- AgNbO3 (space group Pbcm): RPBE volume 13.2 Å³ per atom [measured: volume 12.15 Å³/atom (292 K, diffraction)]
- monoclinic CrCl₃: revPBE+D3 (remark: D3 may have made this false) volume 21.5 Å³ per atom [measured: CrCl3 (P3212): volume 22.60 Å³/atom (diffraction)]